DFT results

Sr2AgAl in P4/mmm, #123 / PBEsol (remark: doubtful) / DOS within ~0.2 eV of EF 0.699 states/eV per atom
As3PS6 in Pm, #6 / HSE06+D3(BJ) / enthalpy of formation -0.14 eV atom⁻¹
ordered Ga0.875Al0.125S in P3m1, #156, under uniaxial strain of +1% in the [11-20] direction / r2SCAN+D3(BJ) / strain-induced change in total energy 0.747 meV/atom / σ_uniaxial (tensile > 0) 1.104 GPa
Ba2Au4ZnGaIn2 in C222, #21, ε_biax = +2% in the (001) plane / optB88-vdW (remark: doubtful) / DOS within ~0.2 eV of EF 0.546 states/eV per atom
high-pressure clinoenstatite (magnesium metasilicate) in C2/c, #15, at a pressure of 2 GPa / PBEsol / V/N 10.0 Å³/atom [measured: MgSiO3 (Pbca) at ambient pressure: volume = 10.40 Å³/atom (diffraction)]
VPt3 in Pm-3m / r²SCAN (remark: doubtful) / magnetic moment per atom 0.33 μ_B/atom [measured: saturation moment per atom = 0.025 μB (4.2 K, high-field magnetization to 150 kOe)]
ordered Mg0.5Cd0.25Zn0.25S in Amm2, #38 / PBEsol / enthalpy of formation -1.06 eV atom⁻¹
Ba2SiF8 in C2/m / PBEsol+D3 / enthalpy of formation -3.74 eV atom⁻¹